DFT results

## MnFe3Ni8 intermetallic in Fmmm, no. 69, +3% shear strain between [001] and [010]
HSE06 results
D(E) averaged from about 0.4 eV below to about 0.4 eV above EF: 0.262 states/eV per atom
spin polarisation of the electronic states near the Fermi level: -18.23 %
largest local spin magnetic moment μ_spin: 3.824 Bohr magnetons

## TiRh in P4/mmm, -3% uniaxial strain along [001]
TM results
remark: doubtful: the average over energy may be far from the value at the Fermi level itself, and can even change the other way
D(E) averaged from about 0.2 eV below to about 0.2 eV above EF: 1.296 states/eV per atom

## YPd in Cmcm
PBEsol results
incompressibility: 92 GPa

## Bi2TeSeS in C2/m, no. 12
PBEsol+D3(BJ) results
volume: 27.6 Å3/atom

## Cs4RbAuO2S in P4/mmm
AM05 results
volume: 35.0 Å3/atom

## TaCoNiAl5 intermetallic in Pmm2, no. 25
PBEsol results
D(E) averaged from about 0.2 eV below to about 0.2 eV above EF: 0.467 states/eV per atom
modulus of rigidity (Hill average): 83.03 GPa
Hill-averaged Young's modulus: 209.9 GPa
Voigt-Reuss-Hill Poisson ratio ν_VRH: 0.264
longitudinal wave velocity of the polycrystalline aggregate: 6.292 km s⁻¹
transverse elastic wave velocity in the polycrystal: 3.563 km s⁻¹

## stannite-type AZTS, at 4.5 GPa
vdW-DF2 results
volume: 23.6 Å3/atom

## ScTiP2 (scandium titanium phosphide) in R-3m, no. 166
RPA@r²SCAN results
remark: doubtful: it includes the strain energy of another functional's geometry
formation energy: -1.36 eV per atom

## Na2UBr6 (sodium uranium bromide) in Fm-3m, no. 225
HSE06 results
volume: 35.8 Å3/atom
experiment: Na2UBr6 (P-3m1): volume 33.07 Å³/atom (diffraction)

## germanium(IV) selenide (GeSe2) in Fdd2, no. 43, +3.6% shear strain between [100] and [010]
r2SCAN results
mean NN distance: 2.368 angstrom
shortest bond length from Ge to its first coordination sphere: 2.359 angstrom
longest Ge–neighbour distance in the first coordination sphere: 2.387 angstrom

## HfSnSi2O8 in I-4m2, no. 119
SevenNet-l3i5+D3(BJ) (machine-learned potential) results
incompressibility: 212 GPa

## InSbS3 in P3m1, no. 156
rVV10 results
lowest optical phonon frequency at Γ (imaginary shown as negative): 45.25 cm-1